Calculated properties

1. Ta₇MnFe₈Sb₇Te (space group #216): DFT (r2SCAN) atomic volume 17 A^3/atom
2. SnSe₂ (space group #122): r2SCAN+rVV10 atomic volume 30 A^3/atom [measured: SnSe2 (P-3m1): volume = 25.64 Å³/atom (diffraction)]
3. KTi2F6 (space group Fm-3m): DFT (r2SCAN) atomic volume 15 A^3/atom
4. TlCuHfS₃ (space group #63): DFT (r2SCAN) atomic volume 21 A^3/atom
5. LiAl3GeSb2 (space group P3m1): DFT (r2SCAN) atomic volume 24 A^3/atom
6. Li₅Sc₄TiIr₄InSn₅ (space group #82): r2SCANh atomic volume 17 A^3/atom
7. PbGe2O6 (space group P-31m): r2SCAN+rVV10 atomic volume 11 A^3/atom
8. PdPt₂S₃ (space group #47): DFT (r2SCAN) atomic volume 19 A^3/atom
9. Y₂SbTe₃ (space group #115): r2SCAN+rVV10 atomic volume 28 A^3/atom
10. Ca3InO4 (space group Pm-3m): DFT (PBEsol) atomic volume 14 A^3/atom
11. Cu₁₂Ti₅O₁₆ (space group #197): DFT (r2SCAN) atomic volume 18 A^3/atom
12. ZnGa₂GeAs₄ (space group #121): DFT (r2SCAN) atomic volume 23 A^3/atom
13. W₁₂Si₂₃Bi₄As (space group #129): DFT (r2SCAN) atomic volume 16 A^3/atom
14. Zr₄B₂BiS (space group #187): DFT (r2SCAN) atomic volume 18 A^3/atom
15. KBaTiNbO6 (space group Pm): DFT (r2SCAN) atomic volume 13 A^3/atom
16. Tl₂PbO₂ (space group #166): DFT (r2SCAN) atomic volume 22 A^3/atom